Compound & Space group & System & experiment & Functional & Calculated band gap [eV] \\
\hline
B$_{4}$N$_{3}$P & R$\bar{3}$m & +3% shear strain between [1-100] and [11-20] & - & GLLB-SC & 4.34 \\
Al$_{3}$AsSb$_{2}$ & P$\bar{4}$m2 & +2.25% uniaxial strain along [001] & - & HSE06@PBE & 1.34 \\
SrAl$_{2}$HfO$_{6}$ & R32 & - & - & HSE06@PBE & 5.49 \\
rock-salt PbS & - & - & band gap = 0.41 eV (direct) & PBE & 0.29 \\
Li$_{3}$Ag & Fm$\bar{3}$m & - & - & LDA & 0.00 \\
Hf2SiN4 & Pm & - & - & B3LYP & 3.75 \\
NbGe$_{2}$ & Fddd & - & NbGe2 (phase not stated): band gap = 0 eV (metallic, no gap) & r2SCAN & 0.00 \\
Ba2FeTeO6 & P4/mmm & P4/mmm order with 67% unlike pairs & - & PBEsol & 0.00 \\
AgBiO$_{2}$ & C2/m & +2.4% uniaxial strain along [001], other dimensions held & - & PBEsol & 1.18 \\
BaPb2C2O6F2 & R-3m & -2.25% biaxial strain in the (10-10) plane, other dimensions held & - & HSE06@PBE & 5.19 \\
InGa$_{2}$P$_{3}$ & I$\bar{4}$m2 & - & - & LDA & 1.02 \\
BaPbHf2O6 & P4/mmm & - & - & HSE06@PBE & 4.77 \\
Cs$_{2}$AuInI$_{6}$ & Pmn2$_{1}$ & - & - & r2SCAN+rVV10 & 0.52 \\
AlN & - & -1.5% biaxial strain in the (0001) plane & unstrained AlN (2H, P63mc): band gap = 6.2 eV (direct) & HSE06@PBE & 5.72 \\
Al$_{2}$PAs & P3m1 & on the lattice of Ga2PAs & - & HSE03 & 2.23 \\
SrTiO$_{3}$ & Amm2 & on the lattice of BaTiO3 & unstrained SrTiO3 (Pm-3m): band gap = 3.2 eV (bulk) & PBE0 & 4.45 \\
YAH (YAlO$_{3}$) & - & - & - & HSE06@PBE & 5.41 \\
Ag3Bi2SbSe6 & P-3m1 & - & - & HSE06 & 0.50 \\
Cr$_{3}$PtN & Pm$\bar{3}$m & no spin & - & PW91 & 0.00 \\
rock-salt LiH & - & - & - & PBEsol & 2.73 \\
GaAs & - & - & band gap = 1.42 eV (sphalerite, 298 K) & PBEsol & 0.42 \\
NiS & Fm$\bar{3}$m & - & NiS (hexagonal NiAs-type, low-temperature phase, P63/mmc): band gap = 0.15 eV (single crystal, optical reflectivity) & LDA & 0.00 \\
CuFeSe$_{2}$ & P$\bar{4}$2m & +3% biaxial strain in the (001) plane & - & PBEsol & 0.00 \\
matlockite-type YOCl & - & +1.5% biaxial strain in the (001) plane & - & GW (G0W0 from PBEsol) & 6.81 \\
InTe & - & sheet & - & HSE06 & 2.00 \\
WMoSSe$_{3}$ & Cm & -2.4% biaxial strain in the (100) plane & - & HSE06 & 1.37 \\
CoNi$_{3}$ & P6$_{3}$/mmc & - & - & LDA & 0.00 \\
In5BN4P2 & P3m1 & +2% biaxial strain in the (0001) plane & - & PBEsol & 0.00 \\
BaNi$_{2}$GeIn & I4mm & - & - & r2SCAN & 0.00 \\
Lu4CoSn8 & Pmm2 & +1% biaxial strain in the (001) plane, other dimensions held & - & r2SCAN & 0.00 \\
4H-SiC & P63mc & -1% biaxial strain in the (0001) plane & unstrained SiC (4H, P63mc): band gap = 3.3 eV (approximate) & WC & 2.07 \\
TeO$_{3}$ & R$\bar{3}$c & - & band gap = 3.25 eV (VF3-type rhombohedral (phase I, beta-TeO3), powder) & optB88-vdW & 1.01 \\